Compound; Symmetry; Case; Functional; Result; experimental value
orthorhombic B1 Ga2 P3; Cmc2₁, no. 36; -1.5% uniaxial deformation along [010]; LC-ωPBE; calculated minimum direct energy gap 6.720 eV; -
tetragonal As1 Mg1 Rb1; P4/nmm, no. 129; at the lattice parameters of RbMgP; CAM-B3LYP; calculated minimum direct energy gap 4.752 eV; -
GaNbO4; I-4; +1% uniaxial strain along [110]; evGW0@PBEsol; calculated minimum direct energy gap 7.320 eV; -
Cd2ZnS3; P3m1; -; DFT-PBEsol; calculated minimum direct energy gap 1.151 eV; -
rhombohedral As2 Ba1 O11 Ta2; R3̄m, no. 166; (112̄0) biaxial strain, ε = -2.4%; DFT-r2SCAN; calculated minimum direct energy gap 3.312 eV; -
tetragonal Be1 O1; I4/m, no. 87; (001) biaxial strain, ε = +1.5%; DFT-r2SCAN; calculated minimum direct energy gap 6.962 eV; unstrained Be1 O1 (P63mc): band gap = 10.6 eV
fergusonite LaNbO₄; -; -; DFT-HSE06; calculated minimum direct energy gap 5.348 eV; optical gap = 4.35 eV (from a fit that allows for excitons, at an unstated temperature, by diffuse reflectance, on a powder)
Cd2Zn3Se3Te2; R3m; -; DD-PBE0+SOC; calculated minimum direct energy gap 0.556 eV; -
monoclinic F3 W1; C2/m, no. 12; -; DFT-r2SCAN; calculated minimum direct energy gap 0.655 eV; -
WSe2; P63mc; -; HISS; calculated minimum direct energy gap 2.043 eV; WSe2 (P63/mmc): smallest direct gap = 1.69 eV (0 K, reflectance of the A exciton)
rhombohedral Ba1 Li4 Sb2; R3̄m, no. 166; at the lattice parameters of Li₄BaAs₂; DFT-HSE06; calculated minimum direct energy gap 1.391 eV; -
rhombohedral Bi1 In1 Te2; R3m, no. 160; -; DFT-HSE06; "calculated minimum direct energy gap 0.563 eV; hole conductivity effective mass (directional harmonic mean) 0.185 m₀"; -